First-principles data

formula	symmetry	case	theory	remark	result	lab value
W2RuPt	P4/mmm	-	PET-OMAD-S (machine-learned potential)	-	formation energy -0.15 eV/atom	-
cubic IrPS	#198	+3.6% uniaxial strain along [001]	SevenNet-0 (machine-learned potential)	-	lowest optical phonon at the zone centre (negative if imaginary) 72.84 cm⁻¹	-
orthorhombic tantalum molybdenum silicide Ta$_{2}$MoSi	#40	-	PBEsol	-	shear modulus (Hill average) 123.9 GPa; Young's modulus (Hill average) 315.5 GPa; Poisson's ratio (Hill average) 0.273; longitudinal speed of sound in a polycrystal 5.543 km/s; transverse speed of sound in a polycrystal 3.096 km/s; elastic Debye temperature 410.6 K	-
trigonal intermetallic HfTi$_{2}$Cu$_{3}$	#164	-	AM05	-	density of states within about 0.2 eV of the Fermi level 1.048 states/eV per atom; spin polarisation near the Fermi level 9.09 %; largest spin moment on one atom 0.705 μB	-
cubic dicobalt silicide	#225	+1% biaxial strain in the (001) plane	PBEsol	-	density of states within about 0.2 eV of the Fermi level 1.444 states/eV per atom; mean Fermi velocity 2.967 10⁵ m/s; spin polarisation near the Fermi level -37.85 %; largest spin moment on one atom 0.273 μB; energy relative to the unstrained cell 2.213 meV/atom; mean in-plane stress, positive in tension 2.939 GPa	-
Ba2IrCu	R3m	at 1 GPa	SOGGA11	-	volume 36.7 Å³/atom	-
orthorhombic Ba$_{2}$HfTiRh$_{2}$P$_{4}$	#21	-	r2SCAN	-	mean distance from Hf to its 4 nearest neighbours 2.524 Å	-
tetragonal lanthanum platinum arsenide LaPtAs	#109	+1.5% biaxial strain in the (110) plane	HSE06	-	volume 22.9 Å³/atom	-
cubic manganese aluminum	#221	+1.6% biaxial strain in the (110) plane	PBEsol	-	net magnetic moment 0.93 μB/atom	-
trigonal In$_{6}$As$_{5}$N	#157	-1% biaxial strain in the (10-10) plane	CHGNet 0.3.0+D3(BJ) (machine-learned potential)	without LO-TO splitting	highest zone-center phonon frequency 364 cm-1	-
orthorhombic arsenic triselenide	#62	-	r2SCAN+rVV10	-	formation energy -0.10 eV/atom	As2Se3 (P21/c): formation enthalpy -85.9 kJ/mol (at 298 K, by fluorine combustion calorimetry)
tetragonal intermetallic BaCuSn$_{3}$	#107	-	HSE06	-	lowest optical phonon at the zone centre (negative if imaginary) 65.16 cm⁻¹	-
Ga3AlN3P	R3m	+1% biaxial strain in the (0001) plane	MACE-MPA-0 (machine-learned potential)	-	energy relative to the unstrained cell 1.980 meV/atom; mean in-plane stress, positive in tension 2.322 GPa	-
rhombohedral intermetallic CaIrGaAl	#160	-	r2SCAN	-	lattice constant a 4.290 Å; lattice constant c 15.73 Å; density 6.535 g/cm³; mean distance to the nearest neighbour 2.632 Å	-
monoclinic Fe$_{2}$Ta$_{2}$TeSe$_{5}$	#6	-	r2SCAN+D3(BJ)	not the ground state	density of states within about 0.4 eV of the Fermi level 0.324 states/eV per atom; spin polarisation near the Fermi level -54.48 %; highest zone-centre vibration of the computed cell 306.1 cm⁻¹; largest spin moment on one atom 2.991 μB; energy of mixing from FeTaTe3 and FeTaSe3 in the P21/m structure 3.397 meV/atom	-
monoclinic Ag$_{2}$ZnSiS$_{2}$Te$_{2}$	#5	-	PET-OMat-S (machine-learned potential)	without LO-TO splitting	highest zone-center phonon frequency 458 cm-1	-
Cd4MgHgSe5Te	Cm	-	PBEsol	-	hole mass (harmonic mean over directions) 0.142 m_e; shear modulus (Hill average) 14.02 GPa; Young's modulus (Hill average) 38.38 GPa; Poisson's ratio (Hill average) 0.368; longitudinal speed of sound in a polycrystal 3.428 km/s	-
Hf2Nb2CN3	P4mm	-	HSEsol	-	volume 11.0 Å³/atom	-
tetragonal silver cadmium indium sulfide AgCd$_{2}$InS$_{4}$	#121	at 3 GPa	PBE0	-	calculated smallest direct gap 2.504 eV	-
InTaO4	Cmmm	-	r2SCAN	-	longest distance from In to its first shell of neighbours 2.224 Å	-
monoclinic FrKBrCl	#10	-	mBEEF	-	volume 41.5 Å³/atom	-
BaSr2InO	P4/mmm	-	HSE06	-	density of states within about 0.4 eV of the Fermi level 0.573 states/eV per atom	-
cubic magnesium rhodium boride MgRh$_{3}$B	#221	-	BLYP	-	density of states within about 0.2 eV of the Fermi level 0.807 states/eV per atom	-
triclinic zinc mercury tungsten oxide ZnHg$_{3}$W$_{2}$O$_{8}$	#1	-	PBEsol	-	formation energy -1.49 eV/atom	-